First-principles data

Task: estimate the PET-OMAD-S (machine-learned potential) result for HgZnSe2 (P3m1).
Answer: volume 25.4 Å3/atom

Q: What does rev-vdW-DF2 give for InGaAl4As6 (C222)?
A: The volume is 24.5 Å3/atom.

Task: estimate the PBEsol result for KAgAlF5 (Pmmm).
Answer: volume 14.9 Å3/atom

Task: estimate the PET-MAD-S 1.6 (machine-learned potential) result for Ga2In2As3Sb (Pmm2).
Answer: volume 27.1 Å3/atom

Q: What does PBE+D3(BJ) give for PtSnS4 (P2/m)?
A: The volume is 20.0 Å3/atom.

Task: estimate the PBE+D3(BJ) result for GaIn3TeSe3 (P3m1).
Answer: volume 29.2 Å3/atom

Q: What does PET-OMAD-S (machine-learned potential) give for AlB2 (P6/mmm)?
A: The volume is 8.5 Å3/atom.

Task: estimate the MACE-MPA-0 (machine-learned potential) result for Pb2SeSO6 (Pm).
Answer: volume 16.3 Å3/atom

Task: estimate the PBEsol result for Se (Pm-3m).
Answer: volume 21.6 Å3/atom
In the lab, Se (P21/c) shows a volume of 30.28 Å³/atom (diffraction).

Q: What does PET-MAD-S 1.6 (machine-learned potential) give for Ga5AlP3As3 (Pm)?
A: The volume is 21.5 Å3/atom.

Q: What does BLYP give for ordered CdTe0.5Se0.5 (P-4m2)?
A: The volume is 34.1 Å3/atom.

Q: What does rev-vdW-DF2 give for alpha-AgF2 (Pbca)?
A: The volume is 14.0 Å3/atom.
Measurements on AgF2 (Pbca) find a volume of 13.59 Å³/atom (diffraction).

Q: What does PET-MAD-S 1.6 (machine-learned potential) give for Mg3As2 (C2/m)?
A: The volume is 21.2 Å3/atom.
When Mg3As2 (Pn-3m) is measured, the volume is 22.70 Å³/atom (diffraction).

Task: estimate the PBEsol result for ordered PbSe0.5Te0.5 (R-3m).
Answer: volume 30.8 Å3/atom

Q: What does r2SCAN give for GaBP2 (R3m)?
A: The volume is 15.8 Å3/atom.

Q: What does PET-OMat-S (machine-learned potential) give for W3MoCr4N8 (P-3m1)?
A: The volume is 9.3 Å3/atom.

Q: What does rSCAN give for Si5C3 (P-43m)?
A: The volume is 12.5 Å3/atom.

Q: What does MACE-MPA-0 (machine-learned potential) give for TaScO4 (P-1)?
A: The volume is 11.3 Å3/atom.

Task: estimate the LDA result for ordered Sn0.5Si0.5O2 (I-4).
Answer: volume 15.8 Å3/atom

Q: What does PBE give for ordered ZnS0.6Se0.4 (R3m)?
A: The volume is 21.5 Å3/atom.

Task: estimate the PBE+D3(BJ) result for SnZrSe4 (P2/m).
Answer: volume 25.2 Å3/atom

Q: What does SevenNet-l3i5+D3(BJ) (machine-learned potential) give for Al2Sc2YN5 (Immm)?
A: The volume is 11.0 Å3/atom.

Q: What does PBEsol give for D019 InTi3 (P63/mmc)?
A: The volume is 17.4 Å3/atom.

Task: estimate the r2SCAN result for ordered GaAs0.4Sb0.6 (Imm2).
Answer: volume 26.3 Å3/atom